DFT results

[DFT (r2SCAN)] GeLa4Mg3 (P4/mmm): volume = 30.1 Å³ per atom
[DFT (PBEsol)] ordered CoSbTe0.75S0.25 (P1): volume = 19.4 Å³ per atom
[DFT (PBEsol)] AgS2Y (C2): volume = 21.2 Å³ per atom
[DFT (r2SCAN)] Si2TiWZr (Cmmm): volume = 15.9 Å³ per atom
[DFT (r2SCAN)] AgNa3O14Te4 (C2/m): volume = 12.5 Å³ per atom
[PET-OMat-S (machine-learned potential)] Hf6Pt3ReW2 (Cmmm): volume = 18.2 Å³ per atom
[DFT (r2SCAN)] BaPb3SSe3 (I4/mmm): volume = 30.7 Å³ per atom
[r²SCAN+rVV10] BrF6K (R-3m): volume = 14.5 Å³ per atom
[DFT (r2SCAN)] YbNiC2 (Amm2): volume = 11.8 Å³ per atom
[DFT (PBEsol)] ordered Mg0.5Cd0.5Te (Cm): volume = 33.8 Å³ per atom
[hybrid DFT (HSE06)] BaCrO4 (Cmcm): volume = 18.0 Å³ per atom [measured: BaCrO4 (Pnma): volume 15.38 Å³/atom (diffraction)]
[DFT (PBEsol)] Al3BCo8 (P422): volume = 11.0 Å³ per atom